{"formula": "Nb2PtTe6", "sg": "#12", "xc": "r²SCAN+D4", "shear modulus [GPa]": 15, "Young's modulus [GPa]": 39}
{"formula": "TlIn7Ga16N24(12-1) slab", "sg": "#6", "xc": "DFT (r2SCAN)", "surface energy [J/m²]": 1.7}
{"formula": "Li4CdSi2Te3Se4", "sg": "#5", "xc": "the study of doping limits (r²SCAN+rVV10, against HSE06's band edges)", "p-type doping limit above the valence-band top [eV]": 0.84, "n-type doping limit below the conduction-band bottom [eV]": 1.48, "lower doping limit [eV]": 0.84}
{"formula": "tetradymite-type Sb2Te2Se", "sg": "#166", "xc": "optB86b-vdW", "net magnetic moment [μB per atom]": 0.0}
{"formula": "PtSeS", "sg": "#156", "xc": "r²SCAN+rVV10", "formation energy [eV per atom]": -0.4}
{"formula": "barite-type strontium tetrafluoroberyllate(210) slab", "xc": "DFT (r2SCAN)", "surface energy [J/m²]": 0.4}
{"formula": "BaSc6In7Te14", "sg": "#148", "case": "compare: mixture", "xc": "DFT-LDA", "volume in LDA [Å³ per atom]": 29.02, "formation energy in LDA [eV per atom]": -0.849}
{"formula": "Li2SnSe3", "sg": "#36", "xc": "r²SCAN+rVV10", "bulk modulus [GPa]": 27}
{"formula": "NbMo3Co4Si4", "sg": "#8", "xc": "DFT (r2SCAN)", "net magnetic moment [μB per atom]": 0.0}
{"formula": "NbInSi(001) slab", "sg": "#129", "xc": "DFT (r2SCAN)", "work function [eV]": 3.6}
{"formula": "monoclinic molybdenum(IV) oxide", "sg": "#14", "xc": "r²SCAN+rVV10", "formation energy [eV per atom]": -2.2, "experimental value": "formation enthalpy -142.8 kcal/mol"}
{"formula": "BiInS3", "sg": "#150", "xc": "r²SCAN+rVV10", "calculated band gap [eV]": 1.5, "experimental value": "BiInS3 (Pnma): band gap 1.3 eV (film, 500 nm, optical absorption)"}
{"formula": "Nd2AgHg3", "sg": "#69", "xc": "DFT (r2SCAN)", "formation energy [eV per atom]": -0.5}
{"formula": "Ag15CuCd8Ge8Se32", "sg": "#1", "xc": "HSEsol", "calculated band gap [eV]": 0.9}
{"formula": "molybdic anhydride", "sg": "#161", "xc": "r²SCAN+U", "formation energy [eV per atom]": -1.9, "experimental value": "MoO3 (orthorhombic MoO3 type, Pnma): formation enthalpy -180.3 kcal/mol (298 K)"}
{"formula": "Fe3Al13", "sg": "#161", "xc": "DFT (r2SCAN)", "formation energy [eV per atom]": -0.2}
{"formula": "BaSb2Te4", "sg": "#62", "xc": "r²SCAN+rVV10", "volume [Å³ per atom]": 35}
{"formula": "HgGa2O4(001) slab", "sg": "#12", "xc": "DFT (r2SCAN)", "surface energy [J/m²]": 0.8}
{"formula": "Hf2Ni2Sn", "sg": "#136", "xc": "DFT (PBEsol)", "shear modulus [GPa]": 75, "Young's modulus [GPa]": 195}
{"formula": "Sc4Ta4SiC6", "sg": "#10", "xc": "DFT (r2SCAN)", "formation energy [eV per atom]": -0.7}
{"formula": "YCuS2", "sg": "#156", "xc": "DFT (r2SCAN)", "formation energy [eV per atom]": -1.6}
{"formula": "Si4O7Te", "sg": "#164", "xc": "DFT (r2SCAN)", "calculated band gap [eV]": 4.0}
{"formula": "YTh2CN2", "sg": "#164", "xc": "DFT (r2SCAN)", "volume [Å³ per atom]": 17}
{"formula": "Ti4Os5Ge", "sg": "R-3m", "case": "(0001) surface", "xc": "DFT (r2SCAN)", "surface energy [J/m²]": 2.7}